DFT results

* Cu2NiTiO4 in P2/c: r²SCAN+U largest atom-resolved magnetic moment 1.67 Bohr magnetons, magnetization 0.00 T, energy change from FM to the most stable non-FM ordering -2 meV per magnetic atom
* LiW3Si6 in P4/nmm, No. 129: r²SCAN+rVV10 (remark: the magnetic order is undecided) total magnetic moment per atom 0.00 μ_B/atom
* Cu2SiSe3 in Cc, No. 9: HSE heat of formation -0.43 eV per atom
* CoAlO3 in Pna21: HSE calculated bandgap 3.94 eV
* V4RuAu2 in I4/mmm, (001) surface: r²SCAN work function Φ 4.73 eV
* GaAlO3 in R3c: r²SCAN bulk modulus B 244 GPa
* AgSbO3 in R-3c, No. 167: HSE heat of formation -0.91 eV per atom
* PbBi4Si5O18 in Pm: r²SCAN cell volume per atom 14.5 Å3/atom
* MgV2O6 in C2/c, No. 15: r²SCAN mean specific surface energy of the Wulff polyhedron 0.45 J/m2, fractional area of the dominant set of symmetry-equivalent faces on the Wulff polyhedron 68 %, equilibrium crystal shape (ECS) flatness 1.16, elongation of the equilibrium crystal habit 1.46, Wadell sphericity of the Wulff polyhedron 0.81, nanoparticle formation energy (size 5 nm) -2.620 eV per atom
* CaGa2Te4 in I-4, No. 82, (102) surface plane: r²SCAN surface energy per unit area 0.32 J/m2
* BaY3Pt4 in Pmn21: r²SCAN density 10.32 g/cm3, energy of cohesion 5.85 eV per atom, density of states at the Fermi energy 0.54 per eV per atom
* NaSbSe2 in R-3m, No. 166: r²SCAN r2SCAN-calculated ε_inf 10.73
* Zn4Ta2O9 in P-3c1, No. 165, carriers: electrons: HSE smallest HSE06 direct gap between the first and second conduction bands near the band edge (up to 5 eV) 0.27 eV
* KNaBi2Te4 in R-3m, No. 166, (0001) surface plane: r²SCAN+rVV10 surface energy per unit area 0.43 J/m2
* NaSbO3 in C2/m, no spin: r²SCAN cell volume per atom 13.6 Å3/atom; vs lab value: NaSbO3 (R-3): volume = 12.92 Å³/atom (diffraction)
* Fe5Co4 in I4/mmm: r²SCAN total magnetic moment per atom 2.44 μ_B/atom
* W2MoGeSi5 in Fmm2, No. 42: r²SCAN total magnetic moment per atom 0.00 μ_B/atom
* Al2TiV3O8 in R-3m: r²SCAN calculated bandgap 0.00 eV
* Ba2BiNbO6 in Cmc2_1, No. 36: LAK total magnetic moment per atom 0.00 μ_B/atom
* MgNi2 in Fd-3m, No. 227: r²SCAN largest atom-resolved magnetic moment 0.33 Bohr magnetons, magnetization 0.18 T, absolute value of the spin polarization at E_F 34 %, energy change from FM to the most stable non-FM ordering 5 meV per magnetic atom
* Ba2GeSe3 in P3_1, No. 144: r²SCAN modulus of rigidity 15 GPa, elastic modulus (E) 39 GPa
* NiPSe in Pbcn, No. 60, (100) surface plane, slab: large: the study of adsorption in HSE06+D4 (starting from r²SCAN+rVV10's structures) HSE06-D4 adsorption energy of CO -0.18 eV
* CaTb2Al2GeTe8 in P21/m, (101) surface: r²SCAN+rVV10 surface energy per unit area 0.47 J/m2
* SrLa2Sb5Se4S8 in P1, No. 1: r²SCAN density 4.83 g/cm3, decomposition energy (negative if stable) 85 meV per atom, energy of cohesion 3.80 eV per atom, density of states at the Fermi energy 0.37 per eV per atom